When ordered Hg0.75Cd0.25 (P63/mmc) (constrained to the Ag3Cd lattice) is calculated with PBE+SOC (remark: doubtful), the electronic density of states near the Fermi level (within about 0.2 eV) is 0.282 states/eV per atom. When beta′-AgZn (+1% uniaxial deformation along [111]) is calculated with r²SCAN, the electronic density of states near the Fermi level (within about 0.2 eV) is 0.236 states/eV per atom, the mean Fermi velocity ⟨vF⟩ is 15.18 10⁵ m/s, the ΔE vs. the undeformed cell is 0.836 meV/atom and the uniaxial stress σ (positive in tension) is 1.679 GPa. We ran SevenNet-l3i5 (machine-learned potential) on AsBiF12Li2 (P-1) (remark: without LO-TO splitting) and found that its highest-frequency Γ mode without LO–TO splitting is 653 1/cm. When α-quartz O2Si (P3221) (at 5 gigapascals) is calculated with PBE, the mean atomic volume is 11.9 Å3/atom. Experiment gives O2Si (P3121) at ambient pressure a volume of 12.58 Å³/atom (diffraction). When CrN (P63/mmc) is calculated with PBEsol, the electronic density of states near the Fermi level (within about 0.2 eV) is 0.711 states/eV per atom. When BIn5N3P3 (Cm) is calculated with PBEsol, the electronic density of states near the Fermi level (within about 0.4 eV) is 0.135 states/eV per atom. When AuCsO (Cmcm) is calculated with PBEsol (remark: doubtful), the reciprocal of the direction-averaged inverse hole effective mass is 0.739 m_0. We ran MACE-MPA-0 (machine-learned potential) on Ag3BrI2 (P-3m1) (remark: without LO-TO splitting) and found that its highest-frequency Γ mode without LO–TO splitting is 113 1/cm. We ran GFN1-xTB (tight binding) on ordered WS1.75Se0.25 (P3m1) and found that its reciprocal of the direction-averaged inverse hole effective mass is 0.757 m_0. When Li4Au2SiSn (R3m) is calculated with PBEsol, the E_f is -0.51 eV/atom. We ran PBEsol on CdGa3MgO8Sc (R3m) and found that its ρ is 5.412 g/cm³, its ⟨dNN⟩ is 2.015 Å, its cell length a is 6.050 Å, its c is 15.07 Å and its mean bond length between the Sc site and its 6 nearest neighbours is 2.099 Å. When OPb3Sn (Pm-3m) is calculated with SevenNet-l3i5 (machine-learned potential), the mean atomic volume is 27.3 Å3/atom.